DFT results

CrMgPBr (Pmm2, orthorhombic) by HSE06 => largest spin moment on one atom 3.843 μB
Fe₂MnCu₃O₆ (P1̄, triclinic) by r2SCAN => largest spin moment on one atom 4.330 μB
NiHgCsF₆ (Imma, orthorhombic) by PBE+U => largest spin moment on one atom 2.290 μB
CoNaCl₃ (Cmcm, orthorhombic), (001) plane strained biaxially by +0.8% by PBE (remark: doubtful: the cell isn't fully relaxed) => largest spin moment on one atom 2.502 μB, mean in-plane stress, positive in tension 0.902 GPa
A-type Nd₂O₃, (0001) plane strained biaxially by +1% by PBEsol => largest spin moment on one atom 2.828 μB, energy relative to the unstrained cell 2.081 meV/atom, mean in-plane stress, positive in tension 2.460 GPa [experiment: unstrained Nd2O3 (trigonal A-type, P-3m1): ordered moment = 1.87 μB (ceramic, for Nd, 0.28 K, neutron powder diffraction)]
Zn₇Co₂CdO₁₀ (P3m1, trigonal) by PBE+U => largest spin moment on one atom 2.700 μB
NiMn (Amm2, orthorhombic), +3% strain applied along the [010] axis by optB88-vdW => largest spin moment on one atom 2.466 μB, energy relative to the unstrained cell 2.730 meV/atom, uniaxial stress, positive in tension 1.475 GPa
MnCs₄As₂Cl₁₂ (R3̄m, rhombohedral), -1.5% strain applied along the [11̄00] axis by PBEsol => largest spin moment on one atom 4.189 μB, energy relative to the unstrained cell 0.535 meV/atom, uniaxial stress, positive in tension -0.411 GPa
Fe₂NaF₇ (Cmmm, orthorhombic) by r2SCAN => largest spin moment on one atom 4.240 μB
MnCaF₄ (I4/mcm, tetragonal) by AM05+U => largest spin moment on one atom 4.690 μB
Co2Cr2Nb2O9 (Cc) by PBE+U => largest spin moment on one atom 3.690 μB
CdMn2SiO6 (P-3m1) by PBEsol (remark: not the ground state; doubtful) => largest spin moment on one atom 3.550 μB
VAgSr₃O₆ (R3̄c, rhombohedral) by PBE+U => largest spin moment on one atom 0.000 μB
PdFe₃Li₃O₈ (R3̄m, rhombohedral) by HSE06 => largest spin moment on one atom 4.197 μB
Ge₂MoCrTe₆, sheet by PBEsol => largest spin moment on one atom 3.226 μB
Ti4Ni7Ge6 (Im-3m) by PW91 => largest spin moment on one atom 0.000 μB